According to DFT (PBEsol), AuSn2 in C2/m has a mean bond length between the Au site and its 10 nearest neighbours of 3.024 Å. According to DFT (r2SCAN), Al$_{5}$InAs$_{6}$ (aluminum indium arsenide) in P$\bar{3}$1m, #162 (-3% uniaxial strain along [1-100], other dimensions held) has a near-Fermi-level density of states (DOS, window half-width ≈ 0.4 eV) of 0.252 states/eV per atom, an E$_{strained}$ − E$_{unstrained}$ of 7.945 meV atom⁻¹ and a tension-positive uniaxial stress of -4.528 GPa. According to DFT (PBEsol), ScAl$_{5}$N$_{6}$ (scandium aluminum nitride) in P3m1, #156 (+3% biaxial strain in the (0001) plane) has an atomic volume of 11.4 Å³ per atom. At the DFT (PBEsol) level, Mn2GaGe in I4mm shows a longitudinal sound velocity v$_{l}$ (polycrystalline) of 6.185 km s⁻¹, a polycrystalline shear wave velocity of 3.628 km s⁻¹ and a Θ$_{D}$ (elastic) of 508.2 K. According to optPBE-vdW, SnTe (tin telluride) in R$\bar{3}$m, #166 (-0.75% biaxial strain in the (0001) plane) has an E$_{strained}$ − E$_{unstrained}$ of 0.768 meV atom⁻¹ and a ⟨σ$_{∥}$⟩ (tension positive) of -0.462 GPa. At the r2SCAN+D3(BJ) level, Ca3MgN in Pm-3m shows an enthalpy of formation of -0.54 eV/atom. According to LDA+SOC, PtNi in R-3m (-0.5% biaxial strain in the (11-20) plane) has a near-Fermi-level density of states (DOS, window half-width ≈ 0.2 eV) of 1.641 states/eV per atom, a highest spin magnetic moment among all atomic sites of 0.679 μ_B and a magnitude of the largest atomic orbital magnetic moment of 0.063 μ_B. Experiment gives unstrained Ni0.5Pt0.5 (alloy, Fm-3m) an ordered moment of 0.28 μB (for Ni, magnetic diffuse neutron scattering). According to HSE12s, MgInGa$_{4}$O$_{8}$ (magnesium indium gallium oxide) in F$\bar{4}$3m, #216 has a near-Fermi-level density of states (DOS, window half-width ≈ 0.4 eV) of 0.087 states/eV per atom. At the PBEsol+SOC level, Cu3AlNi2O6 in C2/m shows a near-Fermi-level density of states (DOS, window half-width ≈ 0.4 eV) of 0.385 states/eV per atom, a highest spin magnetic moment among all atomic sites of 0.802 μ_B and a magnitude of the largest atomic orbital magnetic moment of 0.064 μ_B. According to DFT (r2SCAN), Mn2FeOsSi8 in I4/mmm has a near-Fermi-level density of states (DOS, window half-width ≈ 0.4 eV) of 0.394 states/eV per atom and a highest zone-center phonon frequency of the computed cell of 551.3 cm-1. At the DFT (r2SCAN) level, BaPtGe$_{3}$ (barium platinum germanide) in Fmm2, #42 shows an atomic volume of 21.7 Å³ per atom. When BaPtGe3 (I4mm) is measured, the volume is 21.31 Å³/atom (293 K, diffraction). According to DD-RSH-CAM, Sc$_{2}$LaF$_{3}$At$_{6}$ in Cm, #8 has a calculated direct band gap of 2.728 eV.